Simulation summary

hexagonal germanium dioxide by DFT-HSE06 → volume per atom 14.1 Å3/atom [experimental value: volume 13.54 Å³/atom (298 K, diffraction)]
TiV2B2 (space group Cmmm) by DFT-r2SCAN → volume per atom 10.4 Å3/atom
Pd3Ge (space group I4/mcm) by DFT-r2SCAN → volume per atom 14.9 Å3/atom
LuThNbO6 (space group Imm2) by DFT-r2SCAN → volume per atom 12.2 Å3/atom
Y4Rh7Ge6 (space group Im-3m) by DFT-r2SCAN → volume per atom 17.2 Å3/atom
CsCl-type MgRh (space group Pm-3m) by DFT-r2SCAN → volume per atom 14.8 Å3/atom [experimental value: volume 14.88 Å³/atom (diffraction)]
Ge2HF7 (space group R3m) by rev-vdW-DF2 → volume per atom 16.4 Å3/atom
lanthanum oxysulfate (space group C2/c) by PBE0 → volume per atom 13.8 Å3/atom
Cr4O5(OH)3 (space group Cm) by r²SCAN+U → volume per atom 8.2 Å3/atom
AlCrF5 (space group C2/c) by DFT-PBE → volume per atom 12.9 Å3/atom
Lu2NpSc2Pt5 (space group Cmcm) by DFT-r2SCAN → volume per atom 20.3 Å3/atom
La2PoI2 (space group P-3m1) by vdW-DF-cx → volume per atom 38.8 Å3/atom
Mo4O11 (space group Pc) by r²SCAN+U → volume per atom 15.4 Å3/atom [experimental value: Mo4O11 (Pna21): volume 15.03 Å³/atom (diffraction)]
V6P2N (space group P-62m) by DFT-r2SCAN → volume per atom 11.3 Å3/atom
NaTiAs (space group P4/nmm) by DFT-r2SCAN → volume per atom 20.9 Å3/atom
LiBeH3 (space group P21) by DFT-r2SCAN → volume per atom 8.5 Å3/atom [experimental value: LiBeH3 (Pnma): volume 6.30 Å³/atom (diffraction)]